Calculated properties

According to DFT (PBEsol), a (11-20)-oriented surface of La2O2Se [P-3m1, #164] (film thickness 4.0 Å) has a mean distance to the nearest neighbour of 2.362 Å, a distance between the film's outermost nuclei of 2.322 Å and a shortest distance between two atoms of 2.194 Å.

At the MACE-MPA-0 (machine-learned potential) level, an In-for-Al substitution (InAl) in AlGa [R-3m, #166] (1 in every 16 substituted) shows a substitution energy of 0.4 eV.

As measured, undoped MgSiO3 (enstatite, Pbca) has a band gap of 8.8 eV (300 K, normal-incidence specular reflectance). According to DFT (PBEsol), a neutral F interstitial in MgSiO3 [C2/m] (30-atom cell) (remark: doubtful) has a computed widest gap near the Fermi level of 2.396 eV.

At the DFT (PBEsol) level, TaNbCr4 [P63mc] shows a density of 9.880 g/cm³, a mean distance to the nearest neighbour of 2.538 Å, a lattice constant a of 4.842 Å, a lattice constant c of 7.978 Å, a mean distance from Ta to its 16 nearest neighbours of 2.877 Å and a mean distance from Nb to its 16 nearest neighbours of 2.877 Å.

According to LDA (VWN), a sheet of Sb2S3 [R-3m] (3 layers) has a mean electron effective mass of 0.14 m_e.

Measurements on SSn (Pnma) find a volume of 24.19 Å³/atom (diffraction). At the rev-vdW-DF2 level, α-SSn [Pnma, #62] shows a volume of 25 Å³/atom.

According to DFT-LDA, a (110)-oriented surface of D03 AlFe3 (film thickness 8.1 Å) (remark: doubtful: it includes the strain energy of another functional's geometry) has a surface energy of 2.7 J/m2.

At the PET-MAD-S 1.6 (machine-learned potential) level, AlBi2In [R-3m, #166] shows a volume of 28 Å³/atom.

At the r2SCAN+D3(BJ) level, a freestanding sheet of α-Cl3Ti (2 monolayers) shows an electron affinity of 5.1 eV.

According to DFT (r2SCAN), a Zr-for-Hf substitution (ZrHf) in C15 HfMo2 (1 in every 8 substituted) (remark: doubtful: it includes the strain energy of another functional's geometry) has a substitution energy of 0.1 eV.

At the DFT (PBE) level, a Br-for-S substitution (BrS) in BaSSe [Cc, #9] (1 in every 8 substituted) shows a lattice constant a of 9.637 Å, a lattice constant b of 4.952 Å, a lattice constant c of 9.372 Å, a mean distance from the doped site to its nearest neighbour of 2.953 Å and a change in volume per atom of 1.075 %.

At the DFT (PBEsol) level, Ag2GaLi [Fm-3m, #225] shows a density of states within about 0.4 eV of the Fermi level of 0.268 states/eV per atom.

At the SevenNet-l3i5 (machine-learned potential) level, AlGa2InP4 [C2, #5] shows a formation energy of -0.4 eV/atom.

According to DFT-LDA, a (11-20)-oriented surface of 2H-AgCoO2 [P63/mmc, #194] (film thickness 5.7 Å) (remark: doubtful: it includes the strain energy of another functional's geometry) has a surface energy of 1.9 J/m2.

At the hybrid DFT (HSE06) level, a (11-20)-oriented surface of PbSSnTe [R3m, #160] (film thickness 8.6 Å) shows a computed smallest direct gap of 1.425 eV.

According to DFT-LDA, Cd3HgTe4 [P-43m] has an elastic Debye temperature of 160.7 K.

Measurements on Bi3Se4 (R-3m) find a formation enthalpy of -204.5 kJ/mol (powder, 298 K, EMF of concentration cells). At the PBE+D4 level, Bi3Se4 [R-3m] (remark: doubtful: it includes the strain energy of another functional's geometry) shows a formation energy of -0.3 eV/atom.

At the DFT (PBE) level, a (110)-oriented surface of AsLiSe2 [C2/m, #12] (film thickness 10.8 Å) shows an electron affinity of 4.5 eV.

At the MACE-MPA-0 (machine-learned potential) level, GeSbZr [P4/nmm, #129] shows a volume of 21 Å³/atom.

At the DFT (PBEsol) level, a (110)-oriented surface of GaLiMg2 [Fm-3m, #225] (film thickness 9.2 Å) shows a work function of 3.9 eV.

At the PW91 level, B4NP3 [P-43m, #215] (remark: doubtful: it includes the strain energy of another functional's geometry) shows an energy of mixing from BN and BP in the F-43m structure of 337.0 meV/atom.

According to optB88-vdW, BaCu2PAs [I4mm] has a density of states within about 0.4 eV of the Fermi level of 0.455 states/eV per atom.

At the DFT (r2SCAN) level, Pt5PdSi3 [C2] shows a density of states within about 0.4 eV of the Fermi level of 0.269 states/eV per atom.

At the DFT (PBE) level, Hf4N3 [I4/mmm, #139] shows a density of states within about 0.4 eV of the Fermi level of 0.446 states/eV per atom.